Calculated properties

VMoN2 (P-3m1), +3% biaxial strain parallel to (0001) | CHGNet 0.3.0 (machine-learned potential) | lowest optical phonon at the zone centre (negative if imaginary) -73.42 cm⁻¹
Sr2HfGeO6 (Fm-3m) | revPBE | lowest optical phonon at the zone centre (negative if imaginary) -77.71 cm⁻¹
HoFe2Sn2 (I4/mmm) | PET-OMat-S (machine-learned potential) | lowest optical phonon at the zone centre (negative if imaginary) -30.98 cm⁻¹
CuSrLaTeO6 (F-43m) | SevenNet-0 (machine-learned potential) | lowest optical phonon at the zone centre (negative if imaginary) -214.3 cm⁻¹
Hf2ZrNbO8 (P-4m2) | SevenNet-l3i5 (machine-learned potential) | lowest optical phonon at the zone centre (negative if imaginary) -31.91 cm⁻¹
RuRhAl (Pmmm) | SevenNet-0 (machine-learned potential) | lowest optical phonon at the zone centre (negative if imaginary) -136.8 cm⁻¹
GaBNAs (P3m1), in the unit cell of GaBNP | PBE+D4 | lowest optical phonon at the zone centre (negative if imaginary) 123.6 cm⁻¹
ordered Na0.5Li0.5C (Imm2), under biaxial strain of +3% in the (010) plane, other dimensions fixed | PET-OMAD-S (machine-learned potential) | lowest optical phonon at the zone centre (negative if imaginary) 154.2 cm⁻¹
CdMnSeTe (P3m1) | MACE-MPA-0 (machine-learned potential) | lowest optical phonon at the zone centre (negative if imaginary) 26.09 cm⁻¹
antiperovskite Ca3PbO | revPBE+D3(BJ) | lowest optical phonon at the zone centre (negative if imaginary) 107.3 cm⁻¹
delafossite CuAlO2 (R-3m) | GGA-PBEsol | lowest optical phonon at the zone centre (negative if imaginary) 154.8 cm⁻¹ | mean electronic relative permittivity 5.652; vs measured: electronic permittivity = 5.1 (single crystal, in the basal plane, fit to refractive-index dispersion from interference fringes)
copper(I) iodide-V | LDA | lowest optical phonon at the zone centre (negative if imaginary) 14.65 cm⁻¹
Ti3Si3N8 (R-3m) | PET-OMat-S+D3(BJ) (machine-learned potential) | lowest optical phonon at the zone centre (negative if imaginary) 115.9 cm⁻¹
ordered Cs0.5K0.5Br0.5I0.5 (P4mm), under biaxial strain of +2% in the (100) plane, other dimensions fixed | GGA-PBEsol | lowest optical phonon at the zone centre (negative if imaginary) 24.84 cm⁻¹ | mean electronic relative permittivity 2.658 | long-wavelength refractive index (mean over directions) 1.630
CoPdPt (P3m1) | EAM (force field) | lowest optical phonon at the zone centre (negative if imaginary) 75.40 cm⁻¹
WSSe, nanosheet, biaxially strained in plane by +0.8% | GFN1-xTB (tight binding) | lowest optical phonon at the zone centre (negative if imaginary) 210.9 cm⁻¹
Al2PAs (Cm) | PET-OMat-S (machine-learned potential) | lowest optical phonon at the zone centre (negative if imaginary) 68.33 cm⁻¹
InBi (indium bismuthide) (P4/nmm), uniaxially strained by -1.2% along [001] | PBE+D3(BJ) | lowest optical phonon at the zone centre (negative if imaginary) 51.49 cm⁻¹
C15 HfZn2 (Fd-3m) | GGA-PBE | lowest optical phonon at the zone centre (negative if imaginary) 88.43 cm⁻¹
collapsed tetragonal LaFe2As2 | GGA-PBEsol | lowest optical phonon at the zone centre (negative if imaginary) 124.2 cm⁻¹
CoBr2 (cobalt(II) bromide), nanosheet | PET-OMat-S (machine-learned potential) | lowest optical phonon at the zone centre (negative if imaginary) 87.55 cm⁻¹
Sc2O3 (scandium oxide) (R3m) | GGA-PBE | lowest optical phonon at the zone centre (negative if imaginary) 128.5 cm⁻¹
NbMnCoAl (F-43m), under biaxial strain of -1.5% in the (001) plane, other dimensions fixed | PW91 | lowest optical phonon at the zone centre (negative if imaginary) 222.7 cm⁻¹
BiSbTe3, nanosheet, biaxially strained in plane by -1.5% | PET-OMAD-S+D3(BJ) (machine-learned potential) | lowest optical phonon at the zone centre (negative if imaginary) 42.19 cm⁻¹
KLaHf2O6 (Amm2) | GGA-PBEsol | lowest optical phonon at the zone centre (negative if imaginary) -27.16 cm⁻¹
ordered K0.5Rb0.5Au (Fm-3m) | GGA-PBE | lowest optical phonon at the zone centre (negative if imaginary) 30.29 cm⁻¹
WGe2 (I4/mmm), at 1.5 GPa | GGA-PBE | lowest optical phonon at the zone centre (negative if imaginary) 165.0 cm⁻¹
Mn2Fe5 (R-3m) | MACE-MPA-0 (machine-learned potential) | lowest optical phonon at the zone centre (negative if imaginary) 35.27 cm⁻¹
ZnO (zinc oxide) (F-43m), +2% biaxial strain parallel to (111) | r²SCAN (remark: doubtful) | lowest optical phonon at the zone centre (negative if imaginary) 375.4 cm⁻¹
Ca3In (Fm-3m), +0.75% biaxial strain parallel to (111) | CHGNet 0.3.0 (machine-learned potential) | lowest optical phonon at the zone centre (negative if imaginary) 66.83 cm⁻¹
ordered Sn0.4Si0.6 (Cm), under biaxial strain of +2% in the (001) plane, other dimensions fixed | GGA-PBEsol | lowest optical phonon at the zone centre (negative if imaginary) 61.40 cm⁻¹
Li2TaAsO6 (P4/m) | GGA-PBE | lowest optical phonon at the zone centre (negative if imaginary) -209.9 cm⁻¹ | mean electronic relative permittivity 5.076 | long-wavelength refractive index (mean over directions) 2.253